Computed values

Cr₇Pb (I4/mmm) was studied in r²SCAN (remark: doubtful: it relaxed to a cell whose proportions differ from the given one's by over 8%), where its net magnetic moment equals 1.51 μB/atom.

TiCo₄Cu (F4̄3m) (on the lattice of TiCo4Pt) was studied in rev-vdW-DF2, where its net magnetic moment equals 0.71 μB/atom.

LaFe₂Ge (P6₃/mmc) was studied in optPBE-vdW, where its net magnetic moment equals 0.64 μB/atom.

Experiment gives unstrained Fe0.3Ni0.7 (alloy, Fm-3m) a saturation moment per atom of 1.26 μB (magnetisation). Within GGA-PBEsol, Fe₃Ni₇ (C2/m) (+3% biaxial strain in the (001) plane) is found to have a net magnetic moment of 1.28 μB/atom.

Co₂PdNi₂ (C2/m) was studied in mTASK, where its net magnetic moment equals 1.17 μB/atom.

FeNiB2 (Imma) was studied in r²SCAN+rVV10, where its net magnetic moment equals 0.24 μB/atom.

Hf₂Fe₇ (C2/m) was studied in GGA-PBEsol, where its net magnetic moment equals 1.45 μB/atom.

rhodochrosite (MnCO₃) (+1% uniaxial strain along [0001]) was studied in mBJ, where its net magnetic moment equals 0.00 μB/atom.